{"compound": "intermetallic Hf7Cu10", "space_group": "No. 64", "method": "r2SCAN, at 300 K with vibrations", "r2SCAN volume at 300 K including vibrational effects [Å3/atom]": 15.79}
{"compound": "intermetallic Li4CuGa2", "space_group": "No. 166", "method": "r2SCAN, at 300 K with vibrations", "r2SCAN volume at 300 K including vibrational effects [Å3/atom]": 14.60}
{"compound": "LaPd3Se4", "space_group": "Pm-3n", "method": "r2SCAN, at 300 K with vibrations", "r2SCAN volume at 300 K including vibrational effects [Å3/atom]": 22.36}
{"compound": "3R graphite (C)", "experimental value": "volume 8.74 Å³/atom (diffraction)", "method": "r2SCAN+rVV10, at 300 K with vibrations", "r2SCAN volume at 300 K including vibrational effects [Å3/atom]": 8.87}
{"compound": "Lu2IBr5", "space_group": "No. 22", "method": "r2SCAN, at 300 K with vibrations", "r2SCAN volume at 300 K including vibrational effects [Å3/atom]": 48.81}
{"compound": "ScTaMn3Co", "space_group": "P213", "method": "r2SCAN, at 300 K with vibrations", "r2SCAN volume at 300 K including vibrational effects [Å3/atom]": 15.12}
{"compound": "TaBO4", "space_group": "I41/amd", "experimental value": "volume 8.82 Å³/atom (diffraction)", "method": "r2SCAN, at 300 K with vibrations", "r2SCAN volume at 300 K including vibrational effects [Å3/atom]": 8.92}
{"compound": "Pd16B3", "space_group": "C2/c", "method": "r2SCAN, at 300 K with vibrations", "r2SCAN volume at 300 K including vibrational effects [Å3/atom]": 14.07}
{"compound": "gadolinium niobium oxide GdNbO4", "space_group": "No. 15", "method": "r2SCAN, at 300 K with vibrations", "r2SCAN volume at 300 K including vibrational effects [Å3/atom]": 12.86}
{"compound": "CaPtSn2O6", "space_group": "Cmmm", "method": "r2SCAN, at 300 K with vibrations", "r2SCAN volume at 300 K including vibrational effects [Å3/atom]": 12.82}
{"compound": "MnGeO4", "space_group": "Cmmm", "method": "r2SCAN, at 300 K with vibrations", "r2SCAN volume at 300 K including vibrational effects [Å3/atom]": 9.37}
{"compound": "fergusonite SmNbO4", "method": "r2SCAN, at 300 K with vibrations", "r2SCAN volume at 300 K including vibrational effects [Å3/atom]": 13.12}
{"compound": "hafnium rhodium platinum boride Hf2Rh5PtB", "space_group": "No. 8", "method": "r2SCAN, at 300 K with vibrations", "r2SCAN volume at 300 K including vibrational effects [Å3/atom]": 14.59}
{"compound": "Ni2TeS3", "space_group": "No. 4", "method": "r2SCAN+rVV10, at 300 K with vibrations", "r2SCAN volume at 300 K including vibrational effects [Å3/atom]": 17.28}
{"compound": "nickel titanium telluride NiTiTe2", "space_group": "No. 164", "method": "r2SCAN, at 300 K with vibrations", "r2SCAN volume at 300 K including vibrational effects [Å3/atom]": 21.04}
{"compound": "scandium aluminum oxide Sc3Al5O12", "space_group": "No. 230", "method": "r2SCAN, at 300 K with vibrations", "r2SCAN volume at 300 K including vibrational effects [Å3/atom]": 10.06}
{"compound": "zircon-type HfSiO4", "experimental value": "volume 10.73 Å³/atom (diffraction)", "method": "r2SCAN, at 300 K with vibrations", "r2SCAN volume at 300 K including vibrational effects [Å3/atom]": 10.85}
{"compound": "niobium nickel germanide Nb4NiGe", "space_group": "No. 97", "method": "r2SCAN, at 300 K with vibrations", "r2SCAN volume at 300 K including vibrational effects [Å3/atom]": 16.41}
{"compound": "LaTaO4", "space_group": "C2/c", "experimental value": "LaTaO4 (Cmc21): volume 13.72 Å³/atom (diffraction)", "method": "r2SCAN, at 300 K with vibrations", "r2SCAN volume at 300 K including vibrational effects [Å3/atom]": 13.96}
{"compound": "BeSeO4", "space_group": "No. 82", "method": "r2SCAN+rVV10, at 300 K with vibrations", "r2SCAN volume at 300 K including vibrational effects [Å3/atom]": 12.69}
{"compound": "Ca4LuO(BO3)3", "space_group": "No. 8", "method": "r2SCAN, at 300 K with vibrations", "r2SCAN volume at 300 K including vibrational effects [Å3/atom]": 12.34}
{"compound": "weberite-type Y3TaO7", "space_group": "No. 20", "experimental value": "volume 13.17 Å³/atom (diffraction)", "method": "r2SCAN, at 300 K with vibrations", "r2SCAN volume at 300 K including vibrational effects [Å3/atom]": 13.39}
{"compound": "intermetallic DyMg2Zn", "space_group": "No. 216", "method": "r2SCAN, at 300 K with vibrations", "r2SCAN volume at 300 K including vibrational effects [Å3/atom]": 21.79}
{"compound": "Tm2BeB3C2", "space_group": "No. 26", "method": "r2SCAN, at 300 K with vibrations", "r2SCAN volume at 300 K including vibrational effects [Å3/atom]": 10.77}